Simulation summary

At the r²SCAN level, the point defect Ga_In in rhombohedral Ni3Au2In2 intermetallic (space group R-3m, #166) (12.5% Ga) shows a lattice parameter a of 4.316 Å, a unit-cell edge length c of 20.18 Å, a ⟨d⟩ from the doped site to its 10 NNs of 2.627 Å and a relative change in volume per atom of -1.386 %.
At the PBEsol level, tetragonal ZrVAg intermetallic (space group P4/nmm, #129) shows an elastic stiffness constant C33 of 158.1 GPa, an elastic stiffness constant C44 of 32.29 GPa, a Poisson's ratio (Voigt–Reuss–Hill average) of 0.375, a speed of sound (longitudinal, polycrystalline) of 4.633 km s⁻¹, a polycrystalline shear wave velocity of 2.071 km s⁻¹ and a θD from the mean sound velocity of 269.3 K.
According to PBEsol, Si substituting for P (site 1 of 5) in GaAl5P5As (space group Pm) (1 in 10) has a substitution energy of 2.54 eV.
At the HLE17 level, cubic MgZrRhCu intermetallic (space group F-43m, #216) shows a D(E) averaged from about 0.4 eV below to about 0.4 eV above EF of 0.815 states/eV per atom.
At the r2SCAN+rVV10 level, trigonal TiNb3C2As2 (space group P3m1, #156) shows a calculated energy gap of 0.00 eV.
At the r²SCAN level, a (10-10)-oriented surface of hexagonal Mg3La3AuIn2 intermetallic (space group P-62m, #189) (13.3 Å film) shows a WF of 2.91 eV.
At the AM05 level, Nb substituting for Ti in TiRhCu4 (space group F-43m) (1 in 4) (remark: doubtful: it includes the strain energy of another functional's geometry) shows a substitution energy of 0.23 eV.
At the EV93 level, a (010)-oriented surface of orthorhombic SnO (tin oxide) (space group P2_12_12_1, #19) (13.6 Å film) shows an electron affinity of 3.07 eV. Measurements on SnO (P4/nmm) find an electron affinity of 3.8 eV (printed film about 4 nm thick, UPS).
At the optB88-vdW level, a (10-10)-oriented surface of hexagonal Ti2Co3Si (titanium cobalt silicide) (space group P6_3/mmc, #194) (8.3 Å film) shows a D(E) averaged from about 0.2 eV below to about 0.2 eV above EF of 1.146 states/eV per atom.
At the PBEsol level, a (11-20)-oriented surface of rhombohedral Hg3ZnSe2Te2 (space group R3m, #160) (8.8 Å film) shows a surface energy of 0.12 J m-2.
At the r²SCAN level, the (010) surface of BaNiF4 (space group Cmc21) (14.4 Å film) shows an electron affinity of 4.06 eV.
At the r²SCAN level, the neutral point defect C_i in tetragonal Pd4Cu3Ga intermetallic (space group I4/mmm, #139) (32-atom cell) shows a D(E) averaged from about 0.4 eV below to about 0.4 eV above EF of 0.344 states/eV per atom.
According to PBEsol0, a neutral In vacancy (site 1 of 7) in In7GaAsSb7 (space group P1) (48-atom cell) (remark: doubtful) has a total magnetization of the cell of 0.500 μ_B and a largest local magnetic moment (spin contribution) of 0.058 μ_B.
According to LDA, CaMg2Hg3O6 (space group C2/m) has a mh* (harmonic average over directions) of 1.236 mₑ.
According to PBEsol, trigonal Zr6SiSb2 (space group P31m, #157) (remark: doubtful: the average over energy may be far from the value at the Fermi level itself, and can even change the other way) has a D(E) averaged from about 0.4 eV below to about 0.4 eV above EF of 0.621 states/eV per atom.
According to r²SCAN, the point defect O_N (next to 1 Hf and 5 Ti) in orthorhombic HfZr2Ti5N4 (hafnium zirconium titanium nitride) (space group Pmm2, #25) (1 in 12) has a lattice parameter a of 3.132 Å, a unit-cell parameter b of 7.391 Å, a unit-cell edge length c of 7.118 Å, a ⟨d⟩ from the doped site to its 6 NNs of 2.175 Å and a relative change in volume per atom of -0.028 %.
At the HSE06 level, a (101)-oriented surface of tetragonal NaAlPo2 (space group I4/mcm, #140) (5.3 Å film) shows a calculated direct band gap of 2.417 eV.
At the HSE06 level, a (001)-oriented surface of tetragonal Sn3Sb2As (space group I4/mmm, #139) (17.9 Å film) (remark: doubtful) shows a D(E) averaged from about 0.2 eV below to about 0.2 eV above EF of 0.428 states/eV per atom.
At the PBEsol level, the point defect Ga_Pt (site 2 of 2) in tetragonal Fe6Pt2PdNi intermetallic (space group P4mm, #99) (25% Ga) shows a D(E) averaged from about 0.4 eV below to about 0.4 eV above EF of 0.946 states/eV per atom, a spin polarization near the Fermi level of -35.18 %, a total magnetization of the cell of 33.86 μ_B and a largest local magnetic moment (spin contribution) of 2.817 μ_B.
At the vdW-DF-cx level, the neutral point defect Fe_i in triclinic ZnFePO5 (space group P-1, #2) (32-atom cell) (remark: doubtful: the moment doesn't fit the electron count, so bands are partly filled on this k-mesh) shows a total magnetization of the cell of 4.196 μ_B and a largest local magnetic moment (spin contribution) of 3.717 μ_B.
According to mBEEF, a (10-11)-oriented surface of rhombohedral Ta2Nb5 intermetallic (space group R-3m, #166) (7.9 Å film) (remark: doubtful: it includes the strain energy of another functional's geometry) has a surface energy of 2.45 J m-2.
According to r²SCAN, Sc4TeS3Se (space group P-1) has a D(E) averaged from about 0.4 eV below to about 0.4 eV above EF of 0.440 states/eV per atom and an excess enthalpy over a mechanical mixture of C2/m Sc4Te4Se and C2/m Sc4S4Se of 11.92 meV/atom.
At the sX-LDA level, the (100) surface of Cd2ZnSeTe2 (space group Cmc21) (6.6 Å film) shows an electron affinity of 3.95 eV.
According to HSE06, monoclinic Ba2Cu2Cd2S5 (barium copper cadmium sulfide) (space group C2/m, #12) has a calculated energy gap of 2.16 eV. Experimentally, Ba2Cu2Cd2S5 (C2/m) has a band gap of 2.21 eV (UV-vis diffuse reflectance).
At the LDA level, a (10-10)-oriented surface of hexagonal Sc3AgAl3Ge2 (scandium silver aluminum germanide) (space group P-62m, #189) (17.5 Å film) shows a D(E) averaged from about 0.2 eV below to about 0.2 eV above EF of 0.519 states/eV per atom.
At the HSE06 level, a (110)-oriented surface of monoclinic CaV2O6 (calcium vanadium oxide) (space group C2/c, #15) (14.0 Å film) shows a VBM depth below vacuum of 7.87 eV.
At the r²SCAN level, a (11-20)-oriented surface of rhombohedral CaYSeS (space group R3m, #160) (4.0 Å film) shows a WF of 2.45 eV.
At the r²SCAN level, monoclinic La5YAs6 (lanthanum yttrium arsenide) (space group C2/m, #12) shows a mean atomic volume of 29.0 Å3/atom.
According to MACE-MPA-0 (machine-learned potential), S substituting for As (next to 1 Al and 3 Ga) in Ga2Al2N3As (space group P1) (1 in 4) has a substitution energy of -1.13 eV.
At the LDA level, a (100)-oriented surface of monoclinic Hf6C3N2O (space group C2/m, #12) (6.8 Å film) shows a calculated energy gap of 0.00 eV.
At the r2SCAN+SOC level, the point defect Nb_Ti (site 2 of 2) in tetragonal Zr2Ti3VC6 (zirconium titanium vanadium carbide) (space group P4/mmm, #123) (1 in 12) (remark: doubtful: it includes the strain energy of another functional's geometry) shows a substitution energy of 0.17 eV.
According to r²SCAN, orthorhombic Sr5MgZn2 intermetallic (space group Fmmm, #69) has a D(E) averaged from about 0.4 eV below to about 0.4 eV above EF of 1.066 states/eV per atom.